With PBEsol, we obtain for Ta3Zr2N5 (R-3m) a density of states within about 0.2 eV of the Fermi energy of 0.394 states/eV per atom.
Calculations on tetragonal BaSrHf₂O₆ (No. 123) with r2SCAN yield a V/N of 14.1 A^3/atom.
With r2SCAN+SOC, we obtain for WMoRu$_{6}$ (P$\bar{6}$m2) (+2% isotropic strain within the (0001) plane) a density of states within about 0.2 eV of the Fermi energy of 1.004 states/eV per atom.
With rev-vdW-DF2, we obtain for willemite-II silicon nitride a theoretical E$_{g}$ (direct) of 4.232 eV. In experiments on Si3N4 (γ, spinel, Fd-3m), the band gap is 5.05 eV (direct).
With PBEsol, we obtain for Ba$_{2}$MnFeO$_{6}$ (P4/mmm) (+3% isotropic strain within the (001) plane) a strain perpendicular to the (001) plane of -2.147 %.
Calculations on Mg$_{4}$GeSiO$_{8}$ (P3m1) (+1.5% isotropic strain within the (0001) plane) with PBEsol yield a theoretical E$_{g}$ (direct) of 3.665 eV.
Calculations on an isolated sheet of bismuth(III) selenide with PBE yield an E$_{f}$ of -0.38 eV per atom.
With PBE, we obtain for cesium titanium trichloride (P6$_{3}$/mmc) (-0.5% isotropic strain within the (0001) plane) (remark: doubtful: the k-mesh, or the interpolation on it, may be too coarse) a net magnetic moment μ of 0.23 μB/atom.
With PET-MAD-S 1.6+D3(BJ) (machine-learned potential), we obtain for Al$_{2}$Ga$_{4}$P$_{3}$As$_{3}$ (P1) (-2% [010] uniaxial strain) a strain energy of 3.089 meV per atom and a stress along the uniaxial loading direction (positive for tension) of -2.330 GPa.
With PET-OMat-S (machine-learned potential), we obtain for RhCo$_{7}$ (C2/m) (+2% [001] uniaxial strain) a V/N of 11.5 A^3/atom.
Calculations on bcc antimony with rVV10 yield a V/N of 28.4 A^3/atom. As measured, Sb (R-3m) has a volume of 30.14 Å³/atom (diffraction).
With LDA, we obtain for an isolated sheet of InGaSe$_{2}$ (uniaxial ε = +2% along the shortest lattice translation) a frequency of the lowest Γ-point optical mode (negative values denote imaginary frequencies) of 43.88 cm⁻¹.
With rev-vdW-DF2, we obtain for InI3 (P21/c) (+1.5% biaxial strain in the (001) plane) a theoretical bandgap of 1.86 eV. When unstrained InI3 (P21/c) is measured, the band gap is 2.71 eV (powder, diffuse reflectance).
With MS2, we obtain for LaCo$_{2}$As$_{2}$ (I4/mmm) (+3% isotropic strain within the (001) plane) a total density of states (TDOS) at E$_{F}$ of 0.392 states/eV per atom, a spin polarisation of the electronic states near the Fermi level of -2.18 % and a maximum atom-resolved spin moment of 0.989 μ_B.
With PBEsol, we obtain for GeScSb$_{3}$Te$_{7}$ (P3m1) a hole effective mass (harmonic mean over directions) of 0.104 m_e.
Calculations on MnCoNi6 (P4/mmm) with r2SCAN yield a density of states within about 0.2 eV of the Fermi energy of 0.872 states/eV per atom, a spin polarisation of the electronic states near the Fermi level of -63.68 % and a maximum atom-resolved spin moment of 3.625 μ_B.
With SevenNet-l3i5 (machine-learned potential), we obtain for Sr$_{2}$PbTiO$_{6}$ (P4mm) (remark: without LO-TO splitting) a highest-frequency Γ mode without LO–TO splitting of 793 cm⁻¹.
With PBE, we obtain for CsRbLu$_{2}$Se$_{4}$ (P1) a mass density of 5.934 g/cm^3, a mean NN distance of 3.008 Å, a cell length a of 8.360 Å, a unit cell dimension b of 8.525 Å and a cell length c of 11.06 Å.
With HSE06, we obtain for lutetium oxyiodide (P4/nmm) a theoretical bandgap of 4.14 eV.
With MACE-MPA-0 (machine-learned potential), we obtain for In$_{3}$GaSb$_{4}$ (Cm) an E$_{f}$ of -0.13 eV per atom.
With PBE, we obtain for CdZn5S3Se3 (Cm) (-1% biaxial strain in the (001) plane) a m$_{e}$* of 0.13 m_e.
Calculations on an isolated sheet of BO$_{2}$N (uniaxially strained in-plane by +1%, normal to a shortest lattice vector, remaining dimensions unchanged) with LDA (remark: doubtful) yield an IP of 7.76 eV.
With PBEsol, we obtain for NbNi$_{3}$ (Pmmn) a density of states within about 0.2 eV of the Fermi energy of 0.677 states/eV per atom.
With GFN1-xTB (tight binding), we obtain for hexagonal boron nitride (+2% isotropic strain within the (0001) plane) a theoretical E$_{g}$ (direct) of 3.166 eV. Experiment gives BN (hexagonal layered, P63/mmc) a smallest direct gap of 6.36 eV (film, 300 K, photocurrent excitation spectroscopy).
Calculations on GaInN$_{2}$ (R3m) with WC yield a theoretical bandgap of 0.18 eV. Experiment gives In0.5Ga0.5N (alloy, wurtzite, P63mc) a band gap of 1.75 eV (film, 295 K, optical absorption).
With LDA, we obtain for GeBi$_{2}$S$_{2}$Te$_{2}$ (R3m) a V/N of 26.3 A^3/atom.
Calculations on delafossite AuAlO$_{2}$ (R$\bar{3}$m) (under an applied pressure of 1.5 GPa) with PBE yield a V/N of 11.2 A^3/atom.
With PBEsol, we obtain for GdPt$_{3}$ (Pm$\bar{3}$m) a density of states within about 0.2 eV of the Fermi energy of 0.669 states/eV per atom, a ⟨v$_{F}$⟩ of 4.153 10⁵ m/s, a spin polarisation of the electronic states near the Fermi level of -2.79 % and a maximum atom-resolved spin moment of 6.787 μ_B.
Calculations on HfTi$_{2}$VO$_{8}$ (Cm) ((001) in-plane biaxial strain of +3%, no out-of-plane cell relaxation) with PBE+U yield a net magnetic moment μ of 0.08 μB/atom.
Calculations on Hf2NbVO8 (Cmm2) (-1% uniaxial strain along [100]) with PBEsol (remark: doubtful) yield a density of states within about 0.4 eV of the Fermi energy of 0.313 states/eV per atom and a spin polarisation of the electronic states near the Fermi level of 94.74 %.
Calculations on Cs2MoCdF6 (Fm-3m) with PW91 yield a net magnetic moment μ of 0.20 μB/atom.
Calculations on TaWCN (Pmm2) (+3% [001] uniaxial strain) with PBE yield a density of states within about 0.2 eV of the Fermi energy of 0.097 states/eV per atom, a strain energy of 16.31 meV per atom and a stress along the uniaxial loading direction (positive for tension) of 16.04 GPa.